BaLaCuO4 (space group I4mm), +2% biaxial strain in the (001) plane; r2SCAN meta-GGA; lattice constant a: 3.988 Å; lattice constant c: 12.54 Å; density: 6.723 g/cm³; mean distance to the nearest neighbour: 2.143 Å; shortest distance from Cu to its first shell of neighbours: 1.958 Å; strain normal to the (001) plane: -2.293 %
LiAgTeBr6 (space group R3, #146); TASK (remark: doubtful); hole mass (harmonic mean over directions): 4.227 m_e
Ga4AlAs3N2 (space group C2, #5), under an applied pressure of 4 GPa; HISS; computed smallest direct gap: 2.067 eV
KSnFI2 (space group P21/m, #11), under biaxial strain of -3% in the (001) plane; MS-PBEl; computed band gap: 2.8 eV
ScP2 (space group P6/mmm, #191); HSE03; volume: 17 Å³/atom
InAl4P4Sb (space group R3m), +3% uniaxial strain along [11-20], other dimensions held; PET-OMat-S (machine-learned potential) (remark: without LO-TO splitting); highest zone-center phonon: 431 cm-1
AlNbO4 (space group F-43m), on the lattice of GaNbO4; r2SCAN meta-GGA; computed smallest direct gap: 5.395 eV
Al7PSb6 (space group I-4m2); r2SCAN meta-GGA; lowest optical phonon at the zone centre (negative if imaginary): 44.90 cm⁻¹; mean lattice thermal conductivity at 300 K: 29.77 W/(m K); lattice thermal conductivity across the c axis at 300 K: 34.66 W/(m K); mean lattice thermal conductivity at 300 K with a single isotope of each element: 30.58 W/(m K)
CdBi2HfO6 (space group R3); HSE06 hybrid DFT; formation energy: -1.9 eV/atom
MoPt2 (space group Immm, #71), under uniaxial strain of -1% in the [010] direction; r2SCAN+SOC; density of states within about 0.2 eV of the Fermi level: 0.603 states/eV per atom; mean Fermi velocity: 5.067 10⁵ m/s; energy relative to the unstrained cell: 1.311 meV/atom; uniaxial stress, positive in tension: -2.768 GPa
Pb2HgSn3Se6 (space group C2/m, #12), under uniaxial strain of -2% in the [010] direction; PET-MAD-S 1.6 (machine-learned potential) (remark: without LO-TO splitting); highest zone-center phonon: 198 cm-1
Ba2SrLaO4 (space group C2/m, #12); DFT (PBEsol); volume: 18 Å³/atom
Al6PAs2Sb3 (space group P3m1, #156), under biaxial strain of +1.5% in the (0001) plane; PET-OMat-S (machine-learned potential); volume: 27 Å³/atom
L12 CrPt3 (space group Pm-3m), +0.75% biaxial strain in the (001) plane; DFT-LDA; computed band gap: 0.0 eV
CrB-type YGe; PET-OMAD-S (machine-learned potential); volume: 22 Å³/atom
SrZn2P2 (space group P-3m1); RPA@r2SCAN; formation energy: -0.8 eV/atom
MgRuIrSn (space group F-43m, #216); r2SCAN meta-GGA; volume: 16 Å³/atom
copper metavanadate (CuV2O6) (space group P-1, #2), under uniaxial strain of +0.5% in the [001] direction; r2SCAN meta-GGA; lowest optical phonon at the zone centre (negative if imaginary): 102.8 cm⁻¹
zirconia (ZrO2) (space group C2/m, #12); optPBE-vdW; volume: 15 Å³/atom [experiment: ZrO2 (P21/c): volume = 11.73 Å³/atom (298 K, diffraction)]
Mo2GaC (space group R3m); r2SCAN meta-GGA; resistivity at 300 K: 19 μΩ cm
Hf3TiRh4As4 (space group P-43m, #215); DFT (PBEsol); longitudinal speed of sound in a polycrystal: 4.960 km/s; transverse speed of sound in a polycrystal: 2.449 km/s; elastic Debye temperature: 314.0 K
AlAsSiS (space group P3m1), on the lattice of AlPSiS; r2SCAN0; computed band gap: 2.4 eV
Ge5S2SeTe2 (space group C2/m, #12); WC; computed smallest direct gap: 0.193 eV
Sc4AsTe3 (space group Cmmm), on the lattice of La4AsTe3; r2SCAN meta-GGA; computed band gap: 0.0 eV
gallium monochloride (GaCl) (space group C2/m, #12), shear strain of +3.6% between the [100] and [010] directions; HSE06+D3 (remark: without LO-TO splitting); highest zone-center phonon: 321 cm-1
Zn2GeSiSbAs3 (space group P1); HSE06 hybrid DFT; computed band gap: 1.0 eV
MgHgZn2Te4 (space group P-4m2, #115); HSE06 hybrid DFT (remark: without LO-TO splitting); highest zone-center phonon: 282 cm-1
MgCu2Ga (space group P4/mmm); HISS; density of states within about 0.2 eV of the Fermi level: 0.220 states/eV per atom; mean Fermi velocity: 12.37 10⁵ m/s
Zr3TiBi2As2 (space group P3m1, #156); r2SCAN meta-GGA; formation energy: -0.9 eV/atom
Cu2CdSiS2Se2 (space group Fmm2, #42); DFT (PBEsol); electron effective mass: 0.13 m_e
Sc7In (space group Fm-3m); DFT-LDA; formation energy: -0.1 eV/atom
LaRh2Pt3 (space group Cmmm, #65); r2SCAN+SOC; density of states within about 0.2 eV of the Fermi level: 0.685 states/eV per atom